Formula	Space group	experimental value	Method	Mean atomic volume [Å3/atom]
strontium pyrophosphate	No. 12	Sr2P2O7 (Pna21): volume = 14.42 Å³/atom (diffraction)	DFT (PBEsol)	14.6
CaCd3	Pm-3m	-	HSE06 hybrid DFT	25.5
MgCu2SiTe4	I-42m	-	OFR2	27.1
Zr4In2CO	P-3m1	-	r2SCAN+SOC	17.9